Calculated properties

[optB86b-vdW] Zn9Cd [Amm2]: electronic DOS in a window of about ±0.2 eV centered on the Fermi energy = 0.251 states/eV per atom
[GGA-PBE] Al6Mn2Mo3 [P-1]: ΔHf = -0.1 eV/atom
[GGA-PBEsol] ZnSnSi2O6 [C2/c], (100) in-plane biaxial strain of +2.25%, no out-of-plane cell relaxation (remark: doubtful): harmonic average of the effective mass of holes over crystal directions = 7.563 mₑ
[HSE] BiSbS3, sheet (remark: doubtful): ionisation energy = 6.4 eV
[vdW-DF-cx] Bi3Mn4As [P-6m2], constrained to the Mn4Sb3As lattice: magnetic moment per atom = 1.6 μ_B/atom
[GGA-PBE] HfVS2Se2, sheet, under an in-plane biaxial strain of +0.5% (remark: doubtful): electronic DOS in a window of about ±0.2 eV centered on the Fermi energy = 0.484 states/eV per atom
[GGA-PBE] Al8EuCa [Cmmm]: largest atomic spin magnetic moment = 6.543 μB
[WC] NbMoRh6 [P-6m2] (remark: doubtful: it includes the strain energy of another functional's geometry): ΔHf = -0.4 eV/atom
[BLYP] AuSn8Sb [C222], +1.5% biaxial strain in the (010) plane (remark: doubtful: it relaxed to a cell whose proportions differ from the given one's by over 8%): V/N = 32 Å³/atom
[HSE06@PBE] GaIn2PAs2 [Cm], [001] axis strained uniaxially by +1%: computed energy gap = 0.8 eV
[GGA-PBEsol] Zn3SeTe2 [Imm2]: ΔHf = -0.5 eV/atom
[GGA-PBEsol] SnLi4SiP4 [Amm2]: electronic DOS in a window of about ±0.2 eV centered on the Fermi energy = 0.222 states/eV per atom
[GGA-PBEsol] TiZrLa2O7 [Cmc2_1], +2% strain along the [100] axis, no transverse cell relaxation: computed energy gap = 3.0 eV
[PBE+D3(BJ)] ZnCa2Cl6, sheet: E_vac − E_CBM = 3.2 eV
[DFT-LDA] HO [P4_12_12]: harmonic average of the effective mass of holes over crystal directions = 5.553 mₑ, arithmetic mean of the Voigt and Reuss shear moduli = 30.78 GPa, Hill Young's modulus EH = 75.67 GPa, c11 = 144.7 GPa, c12 = 24.49 GPa
[GGA-PBEsol] güggenite (Cu2MgO3): V/N = 10 Å³/atom; vs measured: volume = 9.94 Å³/atom (diffraction)